DFT results

- PbFCl-type calcium hydride chloride (P4/nmm, No. 129), lutetium substituting for calcium, 1 of 8 replaced: DFT-LDA (remark: doubtful: the moment doesn't fit the electron count, so bands are partly filled on this k-mesh) calculated maximum bandgap in the neighbourhood of the Fermi energy 3.504 eV, calculated HOMO-LUMO energy gap ΔEHL 0.000 eV
- NaBH3 (P-1), neutral B vacancy, 60-atom cell: HSE calculated maximum bandgap in the neighbourhood of the Fermi energy 3.858 eV, calculated HOMO-LUMO energy gap ΔEHL 1.456 eV, net spin magnetization integrated over the cell 1 Bohr magnetons, largest single-site spin moment (m_max) 0.027 Bohr magnetons
- BeZnS2 (P-4m2), P substituting for S, 1 in 16: GW (G0W0 from HSE06) calculated maximum bandgap in the neighbourhood of the Fermi energy 2.282 eV, calculated HOMO-LUMO energy gap ΔEHL 1.380 eV
- Hf₃S₃Se₅Ti, 2D sheet: TM calculated maximum bandgap in the neighbourhood of the Fermi energy 0.429 eV, calculated HOMO-LUMO energy gap ΔEHL 0.429 eV
- Ge₂SeTe (R3m, No. 160), bromine substituting for tellurium, 1 of 7 replaced: HSE calculated maximum bandgap in the neighbourhood of the Fermi energy 0.909 eV, calculated HOMO-LUMO energy gap ΔEHL 0.000 eV
- MgTe₃Zn₂ (I-4m2, No. 119), neutral interstitial fluorine, supercell of 30 atoms: HSE calculated maximum bandgap in the neighbourhood of the Fermi energy 2.334 eV, calculated HOMO-LUMO energy gap ΔEHL 0.000 eV
- InGaSSe (R3m), Ge substituting for Ga (next to 1 In and 3 Se), 1 in 8: M05-2X (remark: doubtful) calculated maximum bandgap in the neighbourhood of the Fermi energy 0.773 eV, net spin magnetization integrated over the cell 0.500 Bohr magnetons, largest single-site spin moment (m_max) 0.114 Bohr magnetons
- CsAlCl₄ (cesium aluminum chloride) (Pnma, No. 62), sulfur substituting for chlorine (site 1 of 3), 1 of 32 replaced: HSE calculated maximum bandgap in the neighbourhood of the Fermi energy 3.242 eV, calculated HOMO-LUMO energy gap ΔEHL 2.229 eV, net spin magnetization integrated over the cell 1 Bohr magnetons, largest single-site spin moment (m_max) 0.577 Bohr magnetons
- Al₄As₇Ga₃ (Imm2, No. 44), tellurium substituting for arsenic (site 2 of 4), 1 of 14 replaced: r²SCAN calculated maximum bandgap in the neighbourhood of the Fermi energy 1.665 eV, calculated HOMO-LUMO energy gap ΔEHL 0.000 eV
- Cu₂O₅Sc₂Se₂Sr₃ (I4/mmm, No. 139), sulfur substituting for selenium, 1 of 4 replaced: PBE0 calculated maximum bandgap in the neighbourhood of the Fermi energy 3.558 eV, calculated HOMO-LUMO energy gap ΔEHL 3.558 eV; vs measured: undoped Cu2O5Sc2Se2Sr3 (I4/mmm): band gap 2.9 eV
- delafossite silver gallium oxide (R-3m, No. 166), chromium substituting for gallium, x_Cr = 25%: DSH calculated maximum bandgap in the neighbourhood of the Fermi energy 2.608 eV, calculated HOMO-LUMO energy gap ΔEHL 2.608 eV, net spin magnetization integrated over the cell 3 Bohr magnetons, largest single-site spin moment (m_max) 2.971 Bohr magnetons; vs measured: undoped AgGaO2 (3-layer polytype, R-3m): band gap 2.5 eV (powder, diffuse reflectance)
- KMnCl3 (P21/m), neutral Mn interstitial, 30-atom cell: LDA+U (remark: not the ground state) calculated maximum bandgap in the neighbourhood of the Fermi energy 2.002 eV, calculated HOMO-LUMO energy gap ΔEHL 0.328 eV
- GeSeSn₂Te₂ (P3m1, No. 156): r²SCAN calculated maximum bandgap in the neighbourhood of the Fermi energy 0.467 eV, calculated HOMO-LUMO energy gap ΔEHL 0.467 eV
- Sn3Si3N8 (C2): r²SCAN calculated maximum bandgap in the neighbourhood of the Fermi energy 1.748 eV, calculated HOMO-LUMO energy gap ΔEHL 1.748 eV
- O₇Si₂V₂ (Fd-3m, No. 227): RS-DDH calculated maximum bandgap in the neighbourhood of the Fermi energy 3.256 eV, calculated HOMO-LUMO energy gap ΔEHL 3.256 eV, largest single-site spin moment (m_max) 1.683 Bohr magnetons
- CdS₇SeZn₇ (Pm, No. 6): vdW-DF-cx calculated maximum bandgap in the neighbourhood of the Fermi energy 1.505 eV, calculated HOMO-LUMO energy gap ΔEHL 1.505 eV